Computed values

At the DFT-PBEsol level, Ba4Bi3 in I-43d (r2SCAN-optimized geometry) (remark: without dispersion, so weakly bound layers or chains may lie too far apart) shows an average Fermi velocity of 2.07 ×10⁵ m/s. According to DFT-r2SCAN, CrB-type nickel monoboride has a cell length a of 2.9183 Å, a lattice parameter b of 7.3053 Å and a unit cell dimension c of 2.9629 Å. Measurements on NiB (Cmcm) find a = 2.925, b = 7.396, c = 2.966 Å (diffraction, on the paper's own axes). At the r2SCAN-D4//ωB97X-D3(BJ) level, the gas-phase dissociative electron attachment e⁻ + GeCl3I → GeCl3⁻ + I (remark: not checked against measurements) shows a thermochemical onset at 0 K of -1.28 eV. At the RPBE on r2SCAN geometries level, Ru interstitial in a-Ti35Al15N50 (geometry-optimized from the largest cavities, site average) (remark: the same calculation in r2SCAN missed its lab check; a learned potential made the glass; single hops understate the barrier to diffusion) shows an activation energy of the lowest-barrier elementary jump of 1.26 eV and a solution energy at the saddle point of the lowest-barrier hop, relative to bulk Ru of 2.69 eV. According to PBEsol + defect scattering theory, a substitutional iridium impurity in ruthenium metal in P63/mmc (remark: spin-orbit coupling would change it) has an isotropic average of the dilute-limit defect resistivity per at.% of 0.138 μΩ cm per at.%. According to BEEF-vdW on rev-vdW-DF2 geometries, an ordered monolayer of the thiol C12H10S (R-SH → RS* + ½ H2, R = biphenyl-4-yl) on bare Cu(111) substrate (remark: this kind of calculation missed its lab check; without the metal adatoms that real thiolates bind) has a grafting density giving the lowest per-molecule energy (of 3.64, 4.55 and 5.21) of 3.64 molecules/nm². At the r2SCAN on r2SCAN+rVV10 geometries level, a C atom (in C6H17HfN2; bonded to 2 H, N and C; one of 2 alike) of the adsorbed product of the step O-Hf(NEtMe)3* + H2 → O-HfH(NEtMe)2* + HNEtMe (earlier: Hf(NEtMe)4 binds at O-H and loses NEtMe as HNEtMe) on low-cristobalite SiO2 (101) facet terminated by single silanols at 4.9/nm² (coverage 0.61 × 10¹⁴ cm⁻²) (remark: the product may have lower forms) shows a Bader charge on C in the ground state of 0.43 e, a final-state Bader charge of C, including the core-hole charge of -0.72 e, a change in adsorbate Bader electron population from the ground state to the core-hole state (overestimates electron transfer) of 0.08 and a spread of the C 1s initial-state shifts across like atoms (highest minus lowest) of 0.13 eV. According to r2SCAN+rVV10, the reaction 1/2 O2(g) → O(surface) on Al(110) surface carrying 1.1 adsorbed oxygen atoms per nm², with no termination before adsorption (surface area of 0.90 nm² per cell) (remark: this method missed its lab check) has a mean energy change of the reaction on going from zero to this coverage of -4.25 eV. At the PBE0-D3(BJ)//ωB97X-D3(BJ) level, gaseous Mo(O2CH)3 (name: tris(formato)molybdenum) (remark: not checked against measurements) shows an IE_v of 8.78 eV, an adiabatic ionisation potential (AIP) of 8.03 eV, an electron affinity at the fixed neutral geometry of 0.31 eV, an electron affinity E(optimized neutral) − E(optimized anion) of 1.25 eV and an anion vertical detachment energy of 3.34 eV. According to RPBE ΔSCF on r2SCAN+rVV10 geometries, a Si atom (bonded to 2 H and 2 N, and to 2 Ni of the surface) of intact adsorbed SiH2(NMe2)2 on bare NiAl(110) (coverage 1.08 per nm²) (remark: not checked against measurements) has a core-level Si 2p3/2 binding-energy shift (relative to Si bonded to 2 H and 2 N in gaseous SiH2(NMe2)2, after adding the adsorbate-free surface's work function) of -0.68 eV. According to rev-vdW-DF2//r2SCAN+rVV10, the reaction Ni(NMe2)2* → Ni vacancy + Ni(NMe2)2(g) at a top Ni atom (originally bonded to 5 Cl) on NiCl2 surface with (10-14) orientation (surface area of 1.44 nm² per cell) (remark: not checked against measurements; its electronic state is in doubt) has an energy required for desorption of the etch product of 2.62 eV. According to r2SCAN-D4/SMD//B3LYP-D4, aqueous Ge–O bond hydrolysis in the SiGe oxide cluster model GeF3-OSiH3 (3 additional explicit water molecules, pure water, associative pathway, not the lowest one found) (remark: this method missed its lab check; rough, as a constrained structure stands in for a saddle) has a Gibbs energy of activation at 25 °C taken as the largest increase from the reactants or any preceding minimum of 46.9 kJ mol⁻¹. At the CCSD(T)//PBE0-D3(BJ) level, the gas-phase reaction NiCp2 + H2 → NiCpH + CpH (remark: not checked against measurements; the saddle lies below the separated products; the program warned about an electronic state; oxidative addition wasn't searched) shows a one-step barrier height in enthalpy at 298 K with respect to the free reactants of 184.1 kJ mol⁻¹. At the r2SCAN+rVV10 level, the reaction [C6H6N]* + MoO2Cl2 → Cl* + [C6H6N]MoO2Cl at a full inhibitor layer of aniline (bound by aniline → C6H6N* + ½ H2; 4.5 per nm²) on bare TiN(100) (1.78 nm² cell) (remark: not checked against measurements; from a constrained structure, not a true saddle; the top may be a constrained point on the way into the layer) shows an ETS relative to the separated reactants of 0.97 eV. According to r2SCAN-D4/SMD//B3LYP-D4, HF-induced splitting of Si(OSiH3)F2-OSiH3 (SiO2 model cluster) at its Si–O bond under aqueous conditions (1 further explicit water, etchant at 1 mol/L, associative path) (remark: this method missed its lab check) has a Gibbs free energy of association of the separated reactants into the reactant complex at 25 °C of 19.7 kJ mol⁻¹, a free energy of intermediate 1 (adduct) at 25 °C with respect to the separated reactants of 40.4 kJ mol⁻¹, a G(TS2) − G(separated reactants) for H transfer at 25 °C of 44.6 kJ mol⁻¹, a relative Gibbs energy of the adduct INT2 (25 °C, separated reactants as zero) of 28.9 kJ mol⁻¹, a ΔG(TS3, Si–O cleavage) vs. separated reactants at 25 °C of 34.3 kJ mol⁻¹ and a ΔG of the product complex vs. separated reactants (25 °C) of 26.1 kJ mol⁻¹. At the r2SCAN-D4//ωB97X-D3(BJ) level, gaseous SiMe(OH) (name: hydroxo(methyl)silicon) (remark: not checked against measurements; more diffuse functions might bind the anion more; the ion is at best metastable) shows an electron affinity E(optimized neutral) − E(optimized anion) of 0.24 eV and an anion vertical detachment energy of 0.32 eV. According to DFT-PBEsol, wurtzite AlN with O on 6.25% of the anion sites and compensating vacancies on 2.08% of the cation sites (stress-free, Al47N45O3 cell, single domain) (remark: not checked against measurements) has a stiffness tensor element c11 of 361 GPa, a stiffness tensor element c12 of 130 GPa, a stiffness tensor element c13 of 104 GPa, a stiffness tensor element c33 of 335 GPa and a stiffness tensor element c44 of 107 GPa. At the scalar-relativistic r2SCAN level, an isolated neutral Cr–La atom pair (lowest electronic state found, positive when La carries the partial positive charge) shows a dipole moment at a separation of 1.3 Å of 1.06 D, a dipole moment at a separation of 1.4 Å of 1.07 D, a dipole moment at a separation of 1.5 Å of 1.06 D, a dipole moment at a separation of 1.6 Å of 1.19 D, a dipole moment at a separation of 1.8 Å of 4.12 D and a dipole moment at a separation of 2 Å of 4.23 D. At the PW6B95-D3(BJ)//ωB97X-D3(BJ) level, the gas-phase ligand exchange Ru(Me-amd)2(CO)2 + Si2H6 → RuH(Me-amd)(CO)2 + CH3NC(CH3)N(CH3)SiH2SiH3 (Me-amd: N,N'-dimethylacetamidinate) (remark: not checked against measurements) shows a TS enthalpy at 298 K relative to separated reactants (singlet pathway, step 2 of 2) of 68.9 kJ mol⁻¹. According to DFT-PBEsol, O at the Σ5 (310)[001] symmetric tilt grain boundary in fcc Rh (one solute atom per 0.91 nm²) (remark: the same calculation in r2SCAN missed its lab check) has a minimum segregation energy over all sites, relative to an interstitial site in bulk Rh (negative if bound) of -1.53 eV. At the DFT-r2SCAN level, a Zn atom (bonded to 5 O; 3.50 Å from the defect) at an O vacancy holding two H (charge 0; as two H on metals; the missing O was bonded to 1 In, 1 Ga and 2 Zn; nearest metals Ga at 1.8 Å, Zn at 1.8 Å, Zn at 2.5 Å, In at 2.9 Å and Zn at 3.5 Å) in a-In–Ga–Zn–O with cation ratio In:Ga:Zn = 1:3:6 (remark: such values missed their lab check; a learned potential made the glass; includes a lasting rearrangement of the glass) shows a ⁶⁷Zn NQCC (C_Q) of 13.5 MHz and a η (EFG) of 0.83. At the rev-vdW-DF2 level, solid Zn(Et)2 (I41md phase, molecular solid, 2 formula units in each primitive cell) (remark: this method missed its lab check on differences between like compounds; probably too high, as the crystal has no thermal expansion or disorder) shows a molar entropy of sublimation at T = 298 K and p = 1 bar of 196 J/(mol K). According to HSE06 on r2SCAN+rVV10 geometries, a free-standing (001) film of 6 cation layers cut from polar orthorhombic (Pca21) Hf0.5Zr0.5O2 (polar axis c, Hf and Zr in alternate planes, with 2 H2O taken up on each face per 26 Å² cell, faces named by its polarization as cut) (remark: not checked against measurements) has a relative energy of the parent bulk polymorph, referenced to bulk monoclinic P21/c of 67.1 meV per cation. At the r2SCAN+rVV10 level, tetragonal P42/nmc ZrO2 with Sn substituting 37.5% of the cations (unstressed, disorder represented by a single Zr20Sn12O64 quasirandom cell) shows a Born effective charge Z* of Sn (average) of 4.40 e, a Born effective charge Z* of Zr (average) of 5.33 e and a Born effective charge Z* of O (average) of -2.49 e. According to B3LYP-D4/C-PCM with no outer waters, [Zn(C3H4N2)2(H2O)4]²⁺(aq) (octahedral, singlet, ligand bound by 2 ring N, protonated at ring N ×2; ligand, in any protonation state: pyrazole) has an O-H bond distance (most positive H) of 0.971 Å, a zero-point vibrational energy of 639.8 kJ mol⁻¹ and a zinc coordination number (CN) of 6. According to LAK with a full core hole on r2SCAN geometries, an O atom (neighbours Ga at 1.82 Å (which has 4 O), In at 2.11 Å (6 O), In at 2.34 Å (6 O)) in a-In–Ga–Zn–O with cation ratio In:Ga:Zn = 4:1:1 (melt-quench model no. 3, without defects, 1 eV smearing, energy calibration from the experimental ZnO peak position) (remark: not checked against measurements; a learned potential made the glass) has an absolute height of the 1st of 3 peaks in the oxygen K-edge absorption spectrum of 0.78 Mb, an O K-edge XANES peak height (absolute cross section, 2nd of 3 peaks) of 0.86 Mb and an O K-edge XAS peak height (absolute cross section, 3rd of 3 peaks) of 0.36 Mb. According to r2SCAN+rVV10 on r2SCAN geometries, an extra Ga atom in borosilicate glass with four B to 15 Si (averaged over cells with only the lowest-energy site of each counted) (remark: not checked against measurements; the glass is a bond-switching model) has an E(+/0) - E_VBM of 4.52 eV. At the harmonic transition-state theory on rev-vdW-DF2 level, the Langmuir–Hinshelwood step H2* + Cl* → HCl* + H* on Al-terminated Al3Ti(110) (remark: this method missed its lab check on barriers; DFT didn't follow the whole path) shows a log10 k_fwd (s⁻¹ per site, unit coverages) at 200 °C of -3.1, a log10 k_fwd (s⁻¹ per site, unit coverages) at 300 °C of -0.9, a log10 k_fwd (s⁻¹ per site, unit coverages) at 400 °C of 0.6 and a lg(k_rev/s⁻¹) at 300 °C, site-normalised, unit coverages of 10.6. According to DFT-PBEsol, a freestanding nanowire (growth direction [111], diameter 0.73 nm) of platinum in Fm-3m (periodic cell containing 19 atoms) has a g(EF), electronic density of states per atom at the Fermi level of 1.62 states/(eV atom). According to rev-vdW-DF2, the reaction CH3C(N)N* → CH3CN* + N* on Co(0001) (remark: not checked against measurements) has a ΔE_rxn (species adsorbed separately) of -0.34 eV. According to DFT-r2SCAN, polar orthorhombic Hf0.75Zr0.25O2 (S.G. 29, Pca21), 4.69% O site vacancies, uncompensated (cell and ions relaxed to zero stress, single Hf24Zr8O61 SQS cell, single-domain state, 1 along the long axis, 3 along P measured from the fluorite phase) (remark: not checked against measurements) has a piezoelectric stress coefficient e33 of -1.57 C m⁻², a piezoelectric stress coefficient e31 of -1.52 C m⁻², a piezoelectric stress coefficient e32 of -1.44 C m⁻², a piezoelectric stress coefficient e15 of -0.22 C m⁻² and a piezoelectric stress coefficient e24 of 0.63 C m⁻². At the DFT-PBEsol level, Pd 6-mer on Si(111) with a complete CH3 termination of one CH3 on every top Si atom (most stable configuration found, no reaction with the surface) (remark: the same calculation in r2SCAN+rVV10 missed its lab check; may include a change of the surface itself; an atom lies within the surface; a much lower form may have been missed; rests on an intact structure that is metastable against reacting with the surface) shows a dissociation energy into adsorbed 4-atom and 2-atom clusters of 2.65 eV.